{"compound": "copper zinc silicide Cu2ZnSi2", "space_group": "C2/m, No. 12", "system": "-2% biaxial strain in the (001) plane", "method": "r2SCAN-L", "density of states within about 0.2 eV of the Fermi level [states/eV per atom]": 0.275}
{"compound": "WCo3 intermetallic", "space_group": "Pm-3n, No. 223", "system": "spins ferromagnetic", "method": "v2-sregTM", "density of states within about 0.2 eV of the Fermi level [states/eV per atom]": 0.753, "spin polarisation near the Fermi level [%]": -74.13, "largest spin moment on one atom [μB]": 0.985}
{"compound": "Ni6CoAl intermetallic", "space_group": "P4/mmm, No. 123", "method": "DFT-PBEsol", "density of states within about 0.2 eV of the Fermi level [states/eV per atom]": 1.277, "spin polarisation near the Fermi level [%]": -58.01, "largest spin moment on one atom [μB]": 1.614, "magnetocrystalline anisotropy (positive for an easy axis) [meV/atom]": 0.017, "magnetocrystalline anisotropy per volume (positive for an easy axis) [MJ/m³]": 0.260, "orbital moment of the most magnetic element [μB]": 0.089}
{"compound": "Lu3PdNi2 intermetallic", "space_group": "P4/mmm, No. 123", "method": "r2SCAN+rVV10", "density of states within about 0.2 eV of the Fermi level [states/eV per atom]": 0.564}
{"compound": "cobalt ruthenium hafnium silicide CoRuHf3Si4", "space_group": "Cm, No. 8", "method": "DFT-PBEsol", "density of states within about 0.2 eV of the Fermi level [states/eV per atom]": 0.540}
{"compound": "rhenium germanide Re3Ge", "space_group": "Pm-3n, No. 223", "method": "LDA (VWN)", "density of states within about 0.2 eV of the Fermi level [states/eV per atom]": 0.925}
{"compound": "potassium lanthanum iron chloride KLaFeCl6", "space_group": "P312, No. 149", "system": "on the lattice of KYFeCl6", "method": "WC", "density of states within about 0.2 eV of the Fermi level [states/eV per atom]": 0.917, "spin polarisation near the Fermi level [%]": -100, "largest spin moment on one atom [μB]": 3.572}
{"compound": "lanthanum oxide La4O3", "space_group": "I4/mmm, No. 139", "system": "+1% biaxial strain in the (001) plane, other dimensions held", "method": "MN15-L", "density of states within about 0.2 eV of the Fermi level [states/eV per atom]": 0.652}
{"compound": "MnCo3 intermetallic", "space_group": "P63/mmc, No. 194", "method": "optB88-vdW", "density of states within about 0.2 eV of the Fermi level [states/eV per atom]": 1.857, "spin polarisation near the Fermi level [%]": -21.80, "largest spin moment on one atom [μB]": 2.567, "lab value": "Co0.75Mn0.25 (alloy, Fm-3m): ordered moment 0.6 μB (for Co, average moment)"}
{"compound": "Y3NiIn5 intermetallic", "space_group": "P-62m, No. 189", "method": "DFT-r2SCAN", "density of states within about 0.2 eV of the Fermi level [states/eV per atom]": 0.317, "shear modulus (Hill average) [GPa]": 48.62, "Young's modulus (Hill average) [GPa]": 119.7, "elastic constant C11 [GPa]": 129.6, "elastic constant C12 [GPa]": 46.01, "elastic constant C13 [GPa]": 49.21}
{"compound": "PbCd2SeTe2", "space_group": "I4/mmm, No. 139", "system": "on the lattice of PbGe2SeTe2", "method": "HLE17", "density of states within about 0.2 eV of the Fermi level [states/eV per atom]": 0.183}
{"compound": "Cu2O", "space_group": "Imma", "system": "+1% biaxial strain in the (010) plane", "method": "DFT-PBEsol", "density of states within about 0.2 eV of the Fermi level [states/eV per atom]": 0.150, "energy relative to the unstrained cell [meV/atom]": 0.391, "mean in-plane stress, positive in tension [GPa]": 0.785}
{"compound": "SnSbSe2", "space_group": "P21/m, No. 11", "method": "DFT-r2SCAN", "density of states within about 0.2 eV of the Fermi level [states/eV per atom]": 0.184}
{"compound": "SrCaIrPtSn4", "space_group": "Amm2, No. 38", "system": "+0.5% biaxial strain in the (001) plane", "method": "BEEF-vdW", "density of states within about 0.2 eV of the Fermi level [states/eV per atom]": 0.406}
{"compound": "Zr2VAg intermetallic", "space_group": "P4/mmm, No. 123", "method": "DFT (LDA)", "density of states within about 0.2 eV of the Fermi level [states/eV per atom]": 1.061, "mean Fermi velocity [10⁵ m/s]": 2.995}
{"compound": "MoOBr2", "space_group": "C2/m, No. 12", "method": "DFT-r2SCAN", "density of states within about 0.2 eV of the Fermi level [states/eV per atom]": 0.385}